First-principles data

[DFT-r2SCAN] NbCrC (space group P4/nmm, tetragonal): calculated band gap = 0.00 eV
[DFT-PBEsol] wurtzite ZnS (space group P63mc), (10-10) surface, 9.8 Å film: ionization potential = 5.95 eV; vs measured: ZnS (phase not stated): ionisation energy = 7.5 eV
[PET-OMat-S+D3(BJ) (machine-learned potential)] ordered KBr0.75Cl0.25 (space group Im-3m, cubic), neutral missing potassium atom, 32-atom cell, from the pure elements: defect formation enthalpy ΔHf = 3.52 eV
[DFT-PBE] CrMnB8 (space group C2/m, monoclinic): lattice parameter along the a axis = 6.149 Å, lattice constant b = 4.709 Å, cell parameter along the c axis = 5.774 Å, calculated density = 4.352 g/cc, mean nearest-neighbour distance = 1.794 Å, conventional unit-cell parameter β = 118.0 deg
[EAM (force field)] Cu2Al3 (space group Immm), (001) surface, 20.8 Å film: γ_surf = 1.35 J/m2
[DFT-PBEsol] Li2Sr2CTe (space group Pmn21, orthorhombic), neutral missing lithium atom (11-fold site), 24-atom cell: largest displacement of a host atom = 0.247 Å
[DFT-PBE] Al3Se2S, isolated sheet: E_f = -0.77 eV atom⁻¹
[DFT (LDA)] 3R-molybdenum disulphide, isolated sheet, 3 layers: calculated Eg^dir = 1.681 eV
[DFT-PBEsol] In2Al4Ga2As5N3 (space group Pm, monoclinic): D(E) averaged from about 0.4 eV below to about 0.4 eV above EF = 0.095 states/eV per atom, mixing enthalpy with respect to Pm In2Ga6As5N3 and Pm In2Al6As5N3 = 31.76 meV/atom
[HSEsol] ordered Sn0.25Ge0.75O (space group I4mm, tetragonal): calculated band gap = 1.66 eV
[DFT-r2SCAN] ordered Mg0.25Zn0.75O (space group Pm-3m, cubic): mixing enthalpy with respect to Fm-3m MgO and Fm-3m ZnO = -3.531 meV/atom
[DFT-PBEsol] TiO2 (space group P6222), (10-11) surface, 7.8 Å film: γ_surf = 0.27 J/m2; vs measured: TiO2 (rutile, P42/mnm): mean surface energy = 2.2 J/m² (surface enthalpy)
[DFT-r2SCAN] W3MoSi8 (space group Immm), (010) surface, 7.9 Å film (remark: doubtful: it includes the strain energy of another functional's geometry): γ_surf = 2.55 J/m2
[DFT-r2SCAN] TiTa3Nb2C3 (space group Cm, monoclinic): lattice parameter along the a axis = 11.11 Å, lattice constant b = 3.124 Å, cell parameter along the c axis = 7.403 Å
[optB86b-vdW] (11-20)-oriented CoCu surface (space group P-6m2, hexagonal), 5.0 Å film (remark: doubtful: it includes the strain energy of another functional's geometry): γ_surf = 2.28 J/m2
[DFT-PBEsol] (100)-oriented ordered AlP0.4As0.6 surface (space group I-4m2, tetragonal), 7.9 Å film: E_vac − E_CBM = 4.41 eV
[rev-vdW-DF2] CrBr3 (space group R-3), sheet, 1 layer: E_vac − E_CBM = 4.85 eV
[DFT-PBE] (001)-oriented tetragonal stannous fluoride surface, 8.2 Å film: ionization potential = 5.51 eV
[PET-OMat-S (machine-learned potential)] Rb2SnBr3Cl3 (space group Fmm2, orthorhombic): E_f = -1.51 eV atom⁻¹
[DFT-PBEsol] TaTiRu2 (space group Pmma), (100) surface, 6.6 Å film: mean nearest-neighbour distance = 2.609 Å, slab thickness between the outermost nuclei = 4.458 Å, minimum distance between any two atoms = 2.542 Å
[DFT-r2SCAN] wurtzite cadmium sulphide (space group P63mc, hexagonal), gold at the cadmium position, 1 in 18: total spin moment ms of the cell = 0.998 Bohr magnetons, largest on-site spin moment = 0.273 Bohr magnetons
[PBE+D3(BJ)] hexagonal gallium(II) sulfide, isolated sheet, 2 layers: ionization potential = 5.95 eV; vs measured: GaS (P63/mmc): ionisation energy = 6.5 eV (ultraviolet photoemission in ultrahigh vacuum)
[WC] Mo (space group Im-3m), (110) surface, 6.6 Å film: vacuum work function = 4.78 eV; vs measured: work function = 4.95 eV ((110) face)
[revTPSS] HfZr3O8 (space group I-42m), neutral O vacancy (next to 1 Hf and 1 Zr), 24-atom cell, from the pure elements (remark: doubtful: it includes the strain energy of another functional's geometry): defect formation enthalpy ΔHf = 6.07 eV